First-principles data

Within r2SCAN meta-GGA, Fe₇Pd₃ (No. 123) is found to have an atomic volume of 13.2 A^3/atom.

Within r2SCAN meta-GGA, K2NaRuO5 (P31) is found to have a weight fraction released as O₂ in the first step of 2.8 %.

Na₃Ba₂Ir₆B₆ (No. 139) was studied in r²SCAN+rVV10, where its E_form equals -0.41 eV per atom.

The (111) surface of WFeSi (F-43m) (no spin) was studied in r2SCAN meta-GGA (remark: may be polar), where its E_surf equals 2.96 J m-2.

Within r²SCAN+U, Cs₈Fe₈SnSi₁₅O₄₈ (No. 1) is found to have an E_form of -2.61 eV per atom.

Within HSE06 hybrid DFT, Cu₈Mo₃SO₁₉F (No. 6) is found to have a largest atom-resolved magnetic moment of 0.75 μB and a magnetization of 0.19 T.

CaSiTe₃ (011̄5) (No. 148) was studied in r²SCAN+rVV10, where its E_surf equals 0.14 J m-2.

FeNiP₆ (No. 33) was studied in r2SCAN meta-GGA, where its computed Eg^dir equals 0.29 eV.

ZnAl₂SnP₄ (No. 82) was studied in SCAN, where its atomic volume equals 21.4 A^3/atom.

Within r2SCAN meta-GGA, CaSnO₃ (No. 62) is found to have a density of 5.55 g/cm3, an energy relative to competing phases of -24 meV atom⁻¹ and a cohesive energy of the solid of 5.27 eV per atom. When it is measured, the density is 5.572 g/cm³ (perovskite type, X-ray cell volume).

Within DFT (PBEsol), HfIn (No. 63) is found to have a rigidity modulus of 38 GPa and a Young's modulus of 103 GPa.

Within RPBE, Cr₂CoB₂ (211) (No. 71) is found to have a DFT-RPBE adsorption energy E_ads of H of -0.58 eV, a DFT-RPBE adsorption energy E_ads of N of -0.83 eV and a DFT-RPBE ΔΔE_ads(H − N) of 0.25 eV.

CsGa3Te4 (P2/m) was studied in HSE06 hybrid DFT, where its computed Eg^dir equals 1.37 eV.

Within r2SCAN meta-GGA, K₃SbO₄ (No. 13) is found to have an E_form of -1.70 eV per atom.

Within r2SCAN meta-GGA, Zr₈Ge₃Si₁₂P (001) (No. 25) (slab: large) is found to have a hydrogen adsorption energy calculated with the r²SCAN functional of -0.66 eV, a sulfur adsorption energy calculated with the r²SCAN functional of -1.41 eV and a hydrogen adsorption energy minus sulfur adsorption energy with the r2SCAN meta-GGA functional of 0.75 eV.

Within r2SCAN meta-GGA, PtCu₃ (No. 221) is found to have an E_form of -0.16 eV per atom. In experiments on it, the formation enthalpy is -43.19 kJ/mol (powder, direct synthesis calorimetry).